Ta-V compound TaV3 (Fm-3m) by DFT-PBE → calculated bandgap energy 0.0 eV
ReCoSi2 (rhenium cobalt silicide) (P21), (0 0 1) surface, 14.0 Å slab by DFT-PBE → E_vac − E_F 4.4 eV
Ir-Co-Al compound IrCoAl2 (P4/mmm) by DFT-PBEsol → mean density of states in a window of roughly ±0.4 eV centred on E_F 0.327 states/eV per atom, degree of spin polarisation around E_F 10.50 %, largest local magnetic moment (spin contribution) 0.245 μ_B
ordered Ga0.5Al0.5N (Pmn21), C replacing N (next to 1 Al and 3 Ga), 1 of 16 replaced by DFT-PBE (remark: doubtful: the moment doesn't fit the electron count, so bands are partly filled on this k-mesh) → net magnetic moment of the simulation cell (spin only) 0.883 μ_B, largest local magnetic moment (spin contribution) 0.130 μ_B
rock-salt SrTe (Fm-3m), (110) surface, 9.4 Å film by DFT-PBEsol → calculated bandgap energy 1.6 eV [lab value: bulk SrTe (Fm-3m): smallest direct gap = 3.6 eV (optical spectroscopy)]
B3N2P (Cm), neutral B-on-P antisite (site 2 of 2), supercell size: 36 atoms, reference: pure elements by DFT (LDA) (remark: doubtful: it includes the strain energy of another functional's geometry) → ΔE_f 0.5 eV
Ti-Co-Al compound TiCo2Al (P4/mmm), (1 1 0) surface, 4.1 Å slab by DFT-PBEsol → E_vac − E_F 4.6 eV
Ti3NbCN3 (Cm) by DFT-PBEsol → formation energy per atom -1.6 eV per atom
Sr2CuO3 (distrontium cuprate) (Immm) by PET-OMat-S (machine-learned potential) → V/N 15 A^3/atom [lab value: volume = 14.54 Å³/atom (diffraction)]
SnMoS2Se2 (Pm) by r²SCAN+rVV10 → V/N 22 A^3/atom
orthorhombic MgSiN2 (Pna21), (010) surface, 9.7 Å film by optB88-vdW → electron affinity 2.6 eV
TiNbC2 (R-3m), (11-20) surface, 7.7 Å film by rSCAN → E_vac − E_F 3.9 eV
Na3LiBr2Cl2 (Cmm2) by DFT-PBE → average distance from Cl to its 4 nearest neighbors 2.647 Å
InGa3Se2S2 (P3m1) by MACE-MPA-0+D3(BJ) (machine-learned potential) → bulk modulus 36 GPa
CoNiSi4 (cobalt nickel silicide) (P4/mmm), (1 0 1) surface, 9.3 Å slab by PET-OMat-S (machine-learned potential) → surface energy per unit area 1.3 J/m2
SnGeCr4Si2Se12, sheet by DFT-PBE → net spin moment 0.6 μ_B/atom
La-Pb compound La5Pb3 (P63/mcm), Cd replacing Pb, 8.33% Cd substitution by DFT-r2SCAN → mean density of states in a window of roughly ±0.4 eV centred on E_F 0.948 states/eV per atom
In5GaN6 (indium gallium nitride) (P-4m2) by SCAN → calculated bandgap energy 0.0 eV
Pd-Cu compound Pd5Cu2 (C2/m) by MEAM (force field) → minimum optical phonon frequency ω_min at the Γ point (imaginary modes negative) 87.62 cm⁻¹
ordered Hf0.5Zr0.5O2 (Pc), (0 1 0) surface, 10.6 Å slab by DFT-PBEsol → electron affinity 3.1 eV
TiSn2Se6 (titanium tin selenide) (P-3m1) by DFT (LDA) (remark: doubtful: it includes the strain energy of another functional's geometry) → formation energy per atom -0.6 eV per atom
In2AlGaO6 (indium aluminum gallium oxide) (Cm), neutral Ga-on-In antisite (site 1 of 2), supercell size: 30 atoms, reference: pure elements by DFT-PBEsol → ΔE_f -0.4 eV
TiNbO4 (titanium niobium oxide) (P-421m), (1 0 0) surface, 7.0 Å slab by DFT-PBE → calculated bandgap energy 0.0 eV
Al2TaNbO8 (Pnc2), neutral Al vacancy (site 2 of 2), 48-atom cell by DFT-HSE06 → calculated widest band gap in the vicinity of the Fermi level 2.342 eV, calculated energy separation between the highest filled and lowest empty states 1.080 eV, net magnetic moment of the simulation cell (spin only) 1 μ_B, largest local magnetic moment (spin contribution) 0.733 μ_B